mBEEF predicts that SnO (tin monoxide) (No. 64) (pressurized to 2 GPa) has a hole mass (harmonic mean over directions) of 0.780 m_e. HSE06+D3 gives Cl6 Pt1 Sr1 (No. 166) (keeping the SrPtBr<sub>6</sub> lattice) (remark: doubtful) a hole mass (harmonic mean over directions) of 4.075 m_e. DFT (PBEsol) predicts that Sn2Cd3Se4Te (Imm2) (remark: doubtful: the gap is so narrow that the bands may be inverted) has a hole mass (harmonic mean over directions) of 0.620 m_e. r²SCAN+D3(BJ) gives YOI (R-3m) (+1.2% biaxial strain in the (0001) plane) a hole mass (harmonic mean over directions) of 0.769 m_e, an energy relative to the unstrained cell of 2.745 meV/atom and a mean in-plane stress, positive in tension of 1.627 GPa. r²SCAN+D3(BJ) predicts that C<sub>12</sub>H<sub>16</sub>CdN<sub>2</sub>S<sub>8</sub> (No. 12) (under biaxial strain of +1.6% in the (010) plane) (remark: doubtful) has a hole mass (harmonic mean over directions) of 2.933 m_e. EV93 predicts that Br3 Mn1 Tl1 (No. 221) (keeping the TlMnCl<sub>3</sub> lattice) has a hole mass (harmonic mean over directions) of 0.718 m_e and a largest spin moment on one atom of 4.194 μB. r²SCAN+D3(BJ) gives Ga2 In2 S1 Se3 (No. 6) (under biaxial strain of -1.2% in the (001) plane) a hole mass (harmonic mean over directions) of 0.337 m_e, an energy relative to the unstrained cell of 2.578 meV/atom and a mean in-plane stress, positive in tension of -1.280 GPa. r²SCAN+D3(BJ) gives 3R-tungsten disulfide (No. 160) (+3% shear deformation between [1-100] and [11-20]) a hole mass (harmonic mean over directions) of 0.639 m_e, an energy relative to the unstrained cell of 5.003 meV/atom and a shear stress of 2.968 GPa. Experimentally, WS2 (single layer, P63/mmc) has a hole mass of 0.39 m_e (monolayer, film, 300 K, parabolic fit of ARPES bands).